HfWN2 in No. 187 was studied in DFT (PBEsol) (remark: without LO-TO splitting), where its maximum zone-center phonon frequency (no LO-TO splitting) equals 588 cm⁻¹.
Within PET-MAD-S 1.6 (machine-learned potential), BaAlSn in No. 187 (on the lattice of BaAlGe) (remark: without LO-TO splitting) is found to have a maximum zone-center phonon frequency (no LO-TO splitting) of 399 cm⁻¹.
Within DFT (PBEsol), zinc-blende gallium(III) arsenide in No. 216 (remark: without LO-TO splitting) is found to have a maximum zone-center phonon frequency (no LO-TO splitting) of 264 cm⁻¹. Measurements on it find a highest zone-centre phonon of 269.1 cm⁻¹ (polycrystal, 295 K, micro-Raman).
TiSi3C4 in No. 8 was studied in PET-OMAD-S (machine-learned potential) (remark: without LO-TO splitting), where its maximum zone-center phonon frequency (no LO-TO splitting) equals 1187 cm⁻¹.
Within MACE-MPA-0 (machine-learned potential), MnMoCS in No. 187 (remark: without LO-TO splitting) is found to have a maximum zone-center phonon frequency (no LO-TO splitting) of 372 cm⁻¹.
Cd4SSe2Te in P3m1 (+1% biaxial strain in the (0001) plane) was studied in Stillinger-Weber (force field) (remark: without LO-TO splitting), where its maximum zone-center phonon frequency (no LO-TO splitting) equals 347 cm⁻¹.
CuNi3 in No. 221 (at 8 GPa) was studied in DFT-LDA (remark: without LO-TO splitting), where its maximum zone-center phonon frequency (no LO-TO splitting) equals 329 cm⁻¹.
MgSbSe3 in R-3 was studied in PET-OMAD-S+D3(BJ) (machine-learned potential) (remark: without LO-TO splitting), where its maximum zone-center phonon frequency (no LO-TO splitting) equals 269 cm⁻¹.
Within DFT (PBEsol), FeAsCl in Pmn21 (remark: without LO-TO splitting) is found to have a maximum zone-center phonon frequency (no LO-TO splitting) of 377 cm⁻¹.
A freestanding sheet of WSTe (-0.5% biaxial strain in its plane) was studied in DFT (PBE) (remark: without LO-TO splitting), where its maximum zone-center phonon frequency (no LO-TO splitting) equals 386 cm⁻¹.
ZrHf2TiSi4 in No. 25 was studied in PET-OMAD-S (machine-learned potential) (remark: without LO-TO splitting), where its maximum zone-center phonon frequency (no LO-TO splitting) equals 369 cm⁻¹.
NbMo3 in No. 10 was studied in DFT (PBEsol) (remark: without LO-TO splitting), where its maximum zone-center phonon frequency (no LO-TO splitting) equals 266 cm⁻¹.
LiSrAlF6 in P312 (on the lattice of LiCaAlF6) was studied in DFT (PBEsol) (remark: without LO-TO splitting), where its maximum zone-center phonon frequency (no LO-TO splitting) equals 623 cm⁻¹.
Within PET-MAD-S 1.6 (machine-learned potential), PbSiCSn in No. 156 (remark: without LO-TO splitting) is found to have a maximum zone-center phonon frequency (no LO-TO splitting) of 728 cm⁻¹.
Within SevenNet-0 (machine-learned potential), Ti5SnAs6 in No. 12 (remark: without LO-TO splitting) is found to have a maximum zone-center phonon frequency (no LO-TO splitting) of 259 cm⁻¹.
Within PET-OMAD-S (machine-learned potential), Ga3AlAs4 in No. 25 (+2% biaxial strain in the (100) plane, other dimensions held) (remark: without LO-TO splitting) is found to have a maximum zone-center phonon frequency (no LO-TO splitting) of 338 cm⁻¹.